Simulation summary

2H-CSi (P6_3mc), +2.4% uniaxial strain parallel to [0001] / revPBE / calculated minimum direct band gap 4.091 eV; vs observed: unstrained CSi (cubic, F-43m): smallest direct gap 6.0 eV (300 K)
rock-salt ScSe / r²SCAN / density of states within about 0.2 eV of the Fermi energy 0.602 states/eV per atom / mean carrier speed at the Fermi energy 6.650 10⁵ m/s / shear modulus (VRH average) 44.82 GPa / aggregate Young's modulus Y (VRH) 115.0 GPa / single-crystal elastic constant C11 210.8 GPa / single-crystal elastic constant C12 27.29 GPa
O2Ru (P4_2/mnm), +3% equibiaxial strain in (001), other strain components zero / GGA-PBE / density of states within about 0.2 eV of the Fermi energy 0.667 states/eV per atom / strain energy 29.38 meV per atom / direction-averaged in-plane stress σ_ip (positive for tension) 13.46 GPa
AgCdSb (F-43m) / GGA-PBEsol / density of states within about 0.2 eV of the Fermi energy 0.315 states/eV per atom / mean carrier speed at the Fermi energy 9.196 10⁵ m/s
AlGaN2 (P3m1), +2.4% equibiaxial strain in (0001), other strain components zero / r2SCAN+D3(BJ) / calculated minimum direct band gap 3.112 eV
D022 Al3V / AM05 / cell volume per atom 14.4 Å^3/atom
rock-salt CaTe (Fm-3m) / HSE06@PBE / calculated minimum direct band gap 3.573 eV
FK (Fm-3m) / GGA-PBEsol / Poisson's ratio ν_H in the Hill approximation 0.271 / polycrystalline P-wave velocity 4.757 km/s / aggregate shear-wave velocity V_S 2.667 km/s / elastic Debye temperature θ_D 332.8 K; vs observed: Poisson's ratio 0.274 (298 K), longitudinal speed of sound 4.63 km/s (NaCl structure, polycrystal, derived from elastic constants and density, VRH average), transverse speed of sound 2.609 km/s (rock salt, 298 K, Hill average of single-crystal constants, ultrasonic pulse), Debye temperature 336 K (measured at about half the Debye temperature)
Cu / PW91 / density of states within about 0.4 eV of the Fermi energy 0.322 states/eV per atom
CHfMo (R3m) / GGA-PBEsol / single-crystal elastic constant C44 -11.48 GPa / polarization-averaged intraband plasma energy 3.866 eV / intraband plasma energy for polarisation parallel to the basal plane 3.785 eV / bare c-axis plasma frequency ω_p,c 4.023 eV / (ρλ)_avg over directions 12.44 10⁻¹⁶ Ω m² / ab-plane ρ × λ 12.63 10⁻¹⁶ Ω m²
Na8O3S (Pm-3m) / GGA-PBEsol / average high-frequency dielectric constant 3.454 / zero-frequency electronic refractive index (directional average) 1.859 / refractive index difference n_e − n_o 0.000
CdSeTeZn (R3m) / Stillinger-Weber (force field) / cell volume per atom 27.8 Å^3/atom
alpha-Sn / GGA-PBEsol / D_calc 5.636 g cm⁻³ / avg. NN distance r_NN 2.832 Å / a-axis lattice constant 6.541 Å / d_min(Sn–any atom) 2.832 Å; vs observed: density 5.769 g/cm³ (α (grey tin), cubic), a = 6.46 Å (α)
N2SiZn (R3m) / GGA-PBEsol (remark: without LO-TO splitting) / maximum zone-center phonon frequency (no LO-TO splitting) 1005 1/cm
cubic CdS (F-43m) / GGA-PBEsol / hole effective mass (harmonic mean over directions) 0.270 m_e / shear modulus (VRH average) 17.67 GPa / aggregate Young's modulus Y (VRH) 48.41 GPa / single-crystal elastic constant C11 74.77 GPa / single-crystal elastic constant C12 55.57 GPa; vs observed: CdS (P63mc): Young's modulus 42 GPa; CdS (hexagonal, P63mc): shear modulus 15 GPa (polycrystal, 293 K); CdS (wurtzite, zincblende): hole mass 0.8 m_e (300 K)
MoRu (R-3m) / GGA-PBEsol / density of states within about 0.2 eV of the Fermi energy 0.995 states/eV per atom / mean carrier speed at the Fermi energy 5.703 10⁵ m/s / polarization-averaged intraband plasma energy 8.741 eV / intraband plasma energy for polarisation parallel to the basal plane 9.269 eV / bare c-axis plasma frequency ω_p,c 7.574 eV / (ρλ)_avg over directions 4.668 10⁻¹⁶ Ω m²